Simulation summary

With HSE06, we obtain for rhombohedral NiPSe3 (space group R-3) (remark: not the ground state) a highest spin moment of any atom of 1.395 μ_B.

With HSE06, we obtain for a two-dimensional structure of RuIrCl6 (uniaxial Δa/a_0 = -1%, with a the shortest lattice vector) a highest spin moment of any atom of 0.882 μ_B.

With PBE, we obtain for rhombohedral Ni3Co5CrHf3 (space group R3m) a highest spin moment of any atom of 2.960 μ_B.

Calculations on orthorhombic Mn2BaGe2O7 (space group Cmcm) with r²SCAN yield a highest spin moment of any atom of 4.480 μ_B.

Calculations on Na4VCr3O8 (space group C2/m) with r²SCAN yield a highest spin moment of any atom of 2.870 μ_B.

Calculations on cubic BiFeSrBaO6 (space group F-43m) with LAK (remark: not the ground state) yield a highest spin moment of any atom of 3.197 μ_B.

With LDA, we obtain for NiPS3 (space group C2/m) a highest spin moment of any atom of 0.983 μ_B. Experiment gives NiPS3 (C2/m) an ordered moment of 1.05 μB (monoclinic layered honeycomb, for Ni, quoted from earlier experiment).

Calculations on rhombohedral AlFeLa2O6 (space group R-3) (-1.5% isotropic strain within the (0001) plane) with PBE (remark: not the ground state) yield a highest spin moment of any atom of 3.774 μ_B, a strain energy per atom of 6.067 meV per atom and a ⟨σ_∥⟩ (tension positive) of -5.587 GPa.

With LDA, we obtain for trigonal ReMo3S7Se (space group P3m1) (+2% isotropic strain within the (0001) plane) a highest spin moment of any atom of 0.310 μ_B.

With PBE, we obtain for monoclinic MnNaF4 (space group P2_1/c) (ferromagnetic) a highest spin moment of any atom of 3.643 μ_B. In experiments on MnNaF4 (P21/c), the ordered moment is 3.52 μB (for Mn, neutron diffraction).

Calculations on α-TeVO4 (space group P2_1/c) (uniaxial strain ∥ [100]: +1.5%) with PBE yield a highest spin moment of any atom of 0.994 μ_B, a strain energy per atom of 0.620 meV per atom and a uniaxial normal stress (compression negative) of 1.252 GPa.

With rev-vdW-DF2, we obtain for monoclinic CrAuO2 (space group C2/m) a highest spin moment of any atom of 2.681 μ_B.

Calculations on tetragonal VGaAg2Te4 (space group I-4) (uniaxial strain ∥ [001]: +1%) with BLYP yield a highest spin moment of any atom of 2.073 μ_B, a strain energy per atom of -0.072 meV per atom and a uniaxial normal stress (compression negative) of 0.200 GPa.

With PBE, we obtain for tetragonal Cd8Co4Ca3 (space group I4/mmm) a highest spin moment of any atom of 1.260 μ_B.

Calculations on rhombohedral Co3TaLi4O8 (space group R-3m) (uniaxial strain ∥ [0001]: -3%) with RPBE yield a highest spin moment of any atom of 2.679 μ_B.

With PBE+U, we obtain for calcite-type MnCO3 a highest spin moment of any atom of 4.695 μ_B. In experiments on it, the ordered moment is 5 μB (calcite, for Mn).

Calculations on MgMn7Cr4O16 (space group C2) with r²SCAN yield a highest spin moment of any atom of 4.460 μ_B.

With r²SCAN, we obtain for triclinic ZnV7O12 (space group P-1) a highest spin moment of any atom of 1.850 μ_B.

Calculations on CsMnCl3 (space group R-3m) with PBE (remark: not the ground state) yield a highest spin moment of any atom of 4.824 μ_B.

With PBE, we obtain for rhombohedral GaCrO3 (space group R32) a highest spin moment of any atom of 2.945 μ_B.

Calculations on Rb2K4MnBi5 (space group Pmmn) with PBE yield a highest spin moment of any atom of 4.000 μ_B.

Calculations on HfV2Sb3 (space group Cmcm) with PBE yield a highest spin moment of any atom of 0.490 μ_B.

With PBE+U, we obtain for hexagonal Sn4Cd2Nb6Eu (space group P6/mmm) a highest spin moment of any atom of 6.710 μ_B.

With PBEsol, we obtain for orthorhombic FeSO4 (space group Pnma) (uniaxial strain ∥ [001]: +3%) a highest spin moment of any atom of 3.596 μ_B, a strain energy per atom of 2.378 meV per atom and a uniaxial normal stress (compression negative) of 2.417 GPa. Experimentally, unstrained FeSO4 (CrVO4 type, Cmcm) has an ordered moment of 4.1 μB (for Fe).